First-principles data

Task: estimate the the RPA on the volume (on r2SCAN's orbitals) result for tetragonal CsIn6Rb2 in #123.
Answer: V0 (RPA) 42.51 Å³/atom

Q: What does the RPA on the volume (on r2SCAN's orbitals) give for FeCo8Ir3B4 in Pm?
A: The V0 (RPA) is 10.25 Å³/atom.

Q: What does the RPA on the volume (on r2SCAN's orbitals) give for tetragonal AgCsI2 in #140?
A: The V0 (RPA) is 38.63 Å³/atom.

Q: What does the RPA on the volume (on r2SCAN's orbitals) give for monoclinic CoFeSi2 in #4?
A: The V0 (RPA) is 10.98 Å³/atom.

Q: What does the RPA on the volume (on r2SCAN's orbitals) give for monoclinic K2C2N8·2H2O in #14?
A: The V0 (RPA) is 11.76 Å³/atom.

Task: estimate the the RPA on the volume (on r2SCAN's orbitals) result for orthorhombic O2Si in #36.
Answer: V0 (RPA) 16.23 Å³/atom
When O2Si (P3221) is measured, the volume is 12.54 Å³/atom (diffraction).

Q: What does the RPA on the volume (on r2SCAN's orbitals) give for LN-type O3SnZn?
A: The V0 (RPA) is 11.17 Å³/atom.

Q: What does the RPA on the volume (on r2SCAN's orbitals) give for perovskite BiInO3 in #33?
A: The V0 (RPA) is 14.03 Å³/atom.
Experiment gives it a volume of 13.99 Å³/atom (diffraction).